Simulation summary

crystal & space group & system & theory & remark & result & measured \\
\hline
trigonal Nb$_2$SrBa$_3$O$_9$ & P-3m1 & substitutional Ca impurity at the Ba site (Ca$_{\mathrm{Ba}}$) (12-fold site), site fraction 1/6 & GGA-PBEsol & - & unit cell dimension a 5.877 Å; lattice constant c 7.692 Å; ⟨d$_{NN}$⟩ (dopant site, 12-fold coordination) 2.882 Å; relative change in mean atomic volume -1.108 % & - \\
triclinic Sn$_3$HfS$_8$ & P1 & - & PBE+D3(BJ) & - & unit cell dimension a 3.648 Å; unit-cell parameter b 6.360 Å; lattice constant c 12.21 Å & - \\
triclinic Sb$_4$Se$_3$Te$_3$ & P-1 & substitutional I impurity at the Te site (I$_{\mathrm{Te}}$) (3-fold site), site fraction 1/9 & GGA-PBEsol & - & unit cell dimension a 4.169 Å; unit-cell parameter b 7.262 Å; lattice constant c 10.04 Å; ⟨d$_{NN}$⟩ (dopant site, 3-fold coordination) 3.170 Å; relative change in mean atomic volume 2.172 % & - \\
hexagonal Zn$_2$CdTe$_3$ & P6$_3$mc & - & r²SCAN & - & unit cell dimension a 4.407 Å; lattice constant c 21.93 Å & - \\
rhombohedral Ge$_5$Si$_9$ & R3m & - & GGA-PBEsol & - & unit cell dimension a 3.896 Å; lattice constant c 66.73 Å & - \\
tetragonal Pb$_2$Mn$_2$Ca & I4/mmm & - & GGA-PBE & not the ground state & unit cell dimension a 4.519 Å; lattice constant c 12.49 Å; crystal density 7.346 g/cm3; mean distance to the closest neighbouring atom 2.918 Å; minimum atomic pair distance r$_{min}$ 2.761 Å & - \\
WTi3C4 & R-3m & V substituting for Ti (site 1 of 2), 16.7% V & GGA-PBEsol & - & unit cell dimension a 3.026 Å; lattice constant c 29.76 Å; ⟨d$_{NN}$⟩ (dopant site, 6-fold coordination) 2.099 Å; relative change in mean atomic volume -1.423 % & - \\
IrGe & Pnma & - & r²SCAN & - & unit cell dimension a 5.573 Å; unit-cell parameter b 3.579 Å; lattice constant c 6.288 Å; crystal density 14.03 g/cm3; mean distance to the closest neighbouring atom 2.482 Å; minimum atomic pair distance r$_{min}$ 2.482 Å & a = 5.611, b = 3.49, c = 6.281 Å (diffraction, on the paper's own axes) \\
trigonal TiHf$_2$S$_3$Se$_3$ & P3m1 & - & PBE+D3(BJ) & - & unit cell dimension a 3.600 Å; lattice constant c 17.48 Å & - \\
A15 GaNb$_3$ & Pm-3n & - & r²SCAN & - & unit cell dimension a 5.164 Å; crystal density 8.405 g/cm3; mean distance to the closest neighbouring atom 2.658 Å; mean interatomic distance between gallium and its 12 nearest neighbouring atoms 2.887 Å & a = 5.171 Å (Cr3Si type, annealed) \\
Mo & Im-3m & Mg substituting for Mo, 1 in 32 & DFT-LDA & - & unit cell dimension a 3.111 Å; ⟨d$_{NN}$⟩ (dopant site, 8-fold coordination) 2.746 Å; relative change in mean atomic volume 0.109 % & - \\
ZrCoH3 & Cmcm & - & GGA-PBEsol & - & unit cell dimension a 3.510 Å; unit-cell parameter b 10.28 Å; lattice constant c 4.229 Å & a = 3.527, b = 10.463, c = 4.343 Å (powder, 298 K, diffraction, on the paper's own axes) \\
CuPt-ordered GaInSb$_2$ & - & substitutional Cd impurity at the In site (Cd$_{\mathrm{In}}$), site fraction 1/7 & GGA-PBE & - & unit cell dimension a 4.526 Å; lattice constant c 22.40 Å; ⟨d$_{NN}$⟩ (dopant site, 4-fold coordination) 2.805 Å; relative change in mean atomic volume -0.543 % & - \\
monoclinic NbYO$_4$ & P2/c & - & GGA-PBE & - & unit cell dimension a 5.133 Å; unit-cell parameter b 5.487 Å; lattice constant c 5.339 Å & - \\
monoclinic NbAlTe$_4$ & P2/m & - & PBE+D3(BJ) & - & unit cell dimension a 6.293 Å; unit-cell parameter b 3.676 Å; lattice constant c 6.877 Å; crystal density 6.581 g/cm3; mean distance to the closest neighbouring atom 2.756 Å; β angle of the conventional unit cell 90.89 ° & - \\
hexagonal TiSe & P6$_3$/mmc & - & GGA-PBEsol & - & unit cell dimension a 3.357 Å; lattice constant c 6.754 Å; crystal density 6.391 g/cm3; mean distance to the closest neighbouring atom 2.571 Å; minimum atomic pair distance r$_{min}$ 2.571 Å & a = 3.572, c = 6.205 Å (NiAs type) \\
trigonal NiCo$_2$Si$_6$ & P-3m1 & substitutional Fe impurity at the Co site (Fe$_{\mathrm{Co}}$), site fraction 1/8 & DFT-LDA & - & unit cell dimension a 3.742 Å; lattice constant c 9.219 Å; ⟨d$_{NN}$⟩ (dopant site, 8-fold coordination) 2.281 Å; relative change in mean atomic volume 0.180 % & - \\
trigonal Sn$_2$ZrSSe$_5$ & P3m1 & - & PBE+D3(BJ) & - & unit cell dimension a 3.785 Å; lattice constant c 18.07 Å & - \\
triclinic Nb$_2$LiKO$_6$ & P1 & substitutional Ta impurity at the Nb site (Ta$_{\mathrm{Nb}}$) (3-fold site), site fraction 1/6 & GGA-PBE & - & unit cell dimension a 5.356 Å; unit-cell parameter b 5.356 Å; lattice constant c 6.996 Å; ⟨d$_{NN}$⟩ (dopant site, 3-fold coordination) 1.905 Å; relative change in mean atomic volume 0.122 % & - \\
rhombohedral In$_7$P$_5$As$_2$ & R3m & substitutional Sn impurity at the P site (Sn$_{\mathrm{P}}$) (site 5 of 5), dopant: Sn, 6.67% & GGA-PBE & - & unit cell dimension a 4.282 Å; lattice constant c 73.41 Å; ⟨d$_{NN}$⟩ (dopant site, 4-fold coordination) 2.770 Å; relative change in mean atomic volume 1.536 % & - \\
monoclinic AgTePS & Cc & - & GGA-PBEsol & - & unit cell dimension a 13.24 Å; unit-cell parameter b 4.358 Å; lattice constant c 12.59 Å; β angle of the conventional unit cell 94.07 ° & - \\
HfZrS3Te & Cm & - & r2SCAN+D3(BJ) & - & unit cell dimension a 14.11 Å; unit-cell parameter b 3.717 Å; lattice constant c 6.454 Å; crystal density 5.433 g/cm3; mean distance to the closest neighbouring atom 2.598 Å; β angle of the conventional unit cell 117.0 ° & - \\
GeSi2 & P1 & B substituting for Si (site 2 of 8), 1 in 16 & GGA-PBE & - & unit cell dimension a 3.846 Å; unit-cell parameter b 6.424 Å; lattice constant c 10.22 Å; ⟨d$_{NN}$⟩ (dopant site, 4-fold coordination) 2.106 Å; relative change in mean atomic volume -3.886 % & - \\
tetragonal Ti$_2$CaSrO$_6$ & I-42m & - & GGA-PBEsol & - & unit cell dimension a 5.413 Å; lattice constant c 7.814 Å & - \\
rutile (TiO$_2$) & - & substitutional F impurity at the O site (F$_{\mathrm{O}}$), site fraction 1/16 & r²SCAN & - & unit cell dimension a 4.618 Å; lattice constant c 2.962 Å; ⟨d$_{NN}$⟩ (dopant site, 3-fold coordination) 2.144 Å; relative change in mean atomic volume 1.199 % & - \\
FeCo3 & P-6m2 & - & GGA-PBEsol & - & unit cell dimension a 2.453 Å; lattice constant c 8.066 Å; crystal density 9.193 g/cm3; mean distance to the closest neighbouring atom 2.438 Å; minimum atomic pair distance r$_{min}$ 2.434 Å & - \\
rhombohedral Ga$_3$PO$_7$ & R3m & - & DFT-LDA & - & unit cell dimension a 7.843 Å; lattice constant c 6.702 Å & a = 7.897, c = 6.757 Å (single crystal, 293 K, single-crystal X-ray diffraction) \\
monoclinic Ge$_2$SSe & P2$_1$/m & - & rev-vdW-DF2 & - & unit cell dimension a 4.356 Å; unit-cell parameter b 3.789 Å; lattice constant c 10.75 Å; β angle of the conventional unit cell 90.63 ° & - \\
orthorhombic Ag$_3$LiO$_2$ & Ibam & - & GGA-PBE & - & unit cell dimension a 6.071 Å; unit-cell parameter b 10.00 Å; lattice constant c 5.736 Å; crystal density 6.912 g/cm3; mean distance to the closest neighbouring atom 2.099 Å; mean interatomic distance between silver and its 2 nearest neighbouring atoms 2.146 Å & a = 5.974, b = 9.945, c = 5.694 Å (diffraction, on the paper's own axes), density = 7.04 g/cm³ \\
cubic SnZrBa$_2$O$_6$ & Fm-3m & substitutional N impurity at the O site (N$_{\mathrm{O}}$), site fraction 1/24 & GGA-PBE & - & unit cell dimension a 8.412 Å; ⟨d$_{NN}$⟩ (dopant site, 2-fold coordination) 2.125 Å; relative change in mean atomic volume 0.561 % & - \\
monoclinic Li$_5$PCl$_2$ & P2/m & - & GGA-PBE & - & unit cell dimension a 7.157 Å; unit-cell parameter b 4.140 Å; lattice constant c 10.06 Å & - \\
β-Si$_3$N$_4$ & P6$_3$/m & substitutional Sb impurity at the Si site (Sb$_{\mathrm{Si}}$), site fraction 1/12 & GGA-PBEsol & - & unit cell dimension a 7.711 Å; lattice constant c 2.972 Å; ⟨d$_{NN}$⟩ (dopant site, 4-fold coordination) 2.040 Å; relative change in mean atomic volume 4.166 % & - \\